Computed values

intermetallic Nb2MnCu9 (P4/mmm, tetragonal) (at the lattice parameters of Nb2MnPt9) was studied in PBEsol, where its N(E) within ~0.4 eV of EF equals 1.214 states/eV per atom, its spin polarisation in the vicinity of the Fermi level equals -13.92 % and its maximum spin magnetic moment on a single atom equals 4.151 μ_B. Within LDA, CuHg2GaS4 (Ama2) is found to have a computed energy band gap of 0.0 eV. Mg6Te5Se (C2/m, monoclinic) was studied in r2SCAN+SOC, where its computed energy band gap equals 0.8 eV. Within r2SCAN, Mn2CoSi3 (Cmmm) (+4.5% uniaxial strain along [100]) is found to have a maximum spin magnetic moment on a single atom of 2.261 μ_B and a uniaxial tensile stress (negative in compression) of 10.31 GPa. Within PBEsol+DMFT, intermetallic WRh (Amm2, orthorhombic) is found to have a maximum long-time d-shell magnetic moment in the paramagnetic phase of 0.055 μ_B, a maximum short-time (τ = 0) d-shell moment of 1.278 μ_B and a mass enhancement factor of 1.043. Within PBEsol, GaAl7P2As6 (Pm, monoclinic) (remark: doubtful) is found to have an electron band mass of 0.32 m_0. Within SCAN+rVV10, C10H6As4O4 (Fmmm, orthorhombic) is found to have a ΔHf of -0.1 eV atom⁻¹. intermetallic CrFeIr2 (Pmmm, orthorhombic) (under biaxial strain of +1% in the (001) plane) was studied in PBEsol (remark: doubtful), where its distance from Cr to its farthest first-shell neighbor equals 2.676 Å and its strain component in the direction normal to (001) equals -0.431 %. ScBr2I (C2/m, monoclinic) was studied in LDA (remark: doubtful), where its electron band mass equals 1.34 m_0. BTe (Fmm2, orthorhombic) was studied in vdW-DF3-opt1, where its computed energy band gap equals 1.3 eV. Within AM05, WC-type ZrTe (uniaxially strained by -1.5% along [1-100]) is found to have a computed energy band gap of 0.0 eV. intermetallic V3Ni (Pm-3n, cubic) (under biaxial strain of +1.2% in the (001) plane) was studied in MACE-MPA-0 (machine-learned potential), where its volume equals 13 Å³/atom. Within r2SCAN, potassium lanthanum phosphide (KLaP) (Imm2, orthorhombic) (external pressure of 6 GPa) is found to have an a-axis lattice constant of 4.276 Å, a b of 4.596 Å, a c lattice constant of 15.97 Å, a calculated density of 4.422 g cm⁻³, an avg. NN distance rNN of 2.961 Å and a P-site bond length averaged over the 9 nearest neighbours of 3.132 Å. Sn2S3Se (C2/m) (+1% biaxial strain in the (001) plane) was studied in rev-vdW-DF2, where its volume equals 25 Å³/atom. ordered Sn0.5Ge0.5O2 (I-4, tetragonal) was studied in SCAN0, where its computed energy band gap equals 5.7 eV. Within r2SCAN, hafnium cobalt nickel silicide (HfCoNiSi2) (Cccm, orthorhombic) ((001) in-plane biaxial strain of +2.4%, no out-of-plane cell relaxation) is found to have an avg. NN distance rNN of 2.386 Å, a shortest center-to-vertex distance in the Ni coordination polyhedron of 2.283 Å and a distance from Ni to its farthest first-shell neighbor of 2.283 Å. GeS2 (I-42d, tetragonal) was studied in HSE06, where its volume equals 25 Å³/atom. In the lab, it shows a volume of 22.88 Å³/atom (diffraction). Within HSE06, rubidium lead arsenide (RbPbAs) (P6_3mc, hexagonal) is found to have an electron band mass of 0.24 m_0. GeSe2 (P-3m1, trigonal) was studied in r2SCAN+rVV10, where its ΔHf equals -0.2 eV atom⁻¹. In experiments on GeSe2 (P21/c), the formation enthalpy is -102 kJ/mol (by combustion calorimetry in fluorine). In3Bi6SbAs2 (C2/m, monoclinic) was studied in WC, where its computed energy band gap equals 0.0 eV. Within PET-OMAD-S (machine-learned potential), InGa3N2As2 (P3m1) is found to have a bulk elastic modulus of 92 GPa. Within PET-MAD-S 1.6 (machine-learned potential), sodium aluminum sulfide (NaAlS2) (R3m, rhombohedral) is found to have a ΔHf of -1.3 eV atom⁻¹. intermetallic MnCo (Cmmm, orthorhombic) was studied in MS-B86bl (remark: not the ground state; doubtful), where its magnetic moment equals 0.5 Bohr magnetons per atom. indium aluminum antimonide (InAl2Sb3) (Imm2, orthorhombic) (under +1.5% shear between [010] and [100]) was studied in LDA, where its strain energy Es equals 0.420 meV/atom and its tangential stress equals 0.299 GPa. intermetallic MoPd4 (I4/m, tetragonal) (under biaxial strain of +1% in the (001) plane) was studied in MACE-MPA-0 (machine-learned potential), where its volume equals 15 Å³/atom. Within r2SCAN, barium tin oxide (Ba6SnO8) (Fm-3m, cubic) is found to have a volume of 21 Å³/atom. Within SevenNet-l3i5 (machine-learned potential), calcium lanthanum hafnium oxide (CaLa2HfO6) (P-6m2, hexagonal) is found to have a frequency of the lowest Γ-point optical mode (negative values denote imaginary frequencies) of -87.58 cm-1. Within MACE-MPA-0 (machine-learned potential), ZnSnCl6 (P312) is found to have a Voigt–Reuss–Hill shear modulus of 11.90 GPa, an aggregate Young's modulus Y (VRH) of 31.58 GPa, a second-order elastic constant C11 of 48.71 GPa, a second-order elastic constant C12 of 22.04 GPa, a second-order elastic constant C13 of 17.26 GPa and a second-order elastic constant C33 of 63.53 GPa. hexagonal LiO (P6_3/mmc, hexagonal) was studied in r2SCAN, where its absorption edge at α = 10 μm⁻¹ equals 4.868 eV, its reflectivity at 589 nm equals 7.886 %, its index of refraction n for 589 nm light equals 1.781, its extinction coefficient at 589 nm equals 0.000, its index of refraction n for 193 nm light equals 1.514 and its extinction coefficient at 193 nm equals 0.172. barium thallium niobium oxide (Ba2TlNbO6) (R-3, rhombohedral) was studied in PBEsol (remark: without LO-TO splitting), where its top zone-centre optical mode equals 754 cm-1. Cd4SSe2Te (P4/mmm) was studied in MACE-MPA-0 (machine-learned potential), where its bulk elastic modulus equals 47 GPa. MgV2O2F8 (C2/m, monoclinic) (under biaxial strain of +2% in the (001) plane) was studied in PET-OMAD-S+D3(BJ) (machine-learned potential), where its strain energy Es equals 2.514 meV/atom and its direction-averaged in-plane stress σip (positive for tension) equals 1.417 GPa.